crystal  symmetry  observed  functional  atomic volume [Å3/atom]
Ag4Mg8Ga3SbSe16  P-4m2  -  HSEsol  26
BaTi2O5  C2  volume = 12.70 Å³/atom (293 K, diffraction)  DFT (PBEsol)  13
Ni5N  Cmmm  -  r2SCAN meta-GGA  10
Li4Zn2GaSbS8  C2  -  r2SCAN+rVV10  20
Mg24Zn4CrV3O32  I4/mmm  -  r2SCAN+U  10
Mn4GaSe4S4  F-43m  -  r2SCAN+rVV10  20
Ni3Pt2Ga10  I4/mmm  -  r2SCAN meta-GGA  16
Sc4Ti3O12  P-1  -  HSE06 hybrid DFT  11
CaBi4O9  P-3  -  r2SCAN+rVV10  15
TiPd8Zn7  P4/mmm  -  r2SCAN meta-GGA  14
Ba7SnV16O40(SeO3)8  Pm  -  r2SCAN meta-GGA  14
Cs2Sc2Ti3O10  C2/c  -  r2SCAN+U+rVV10  13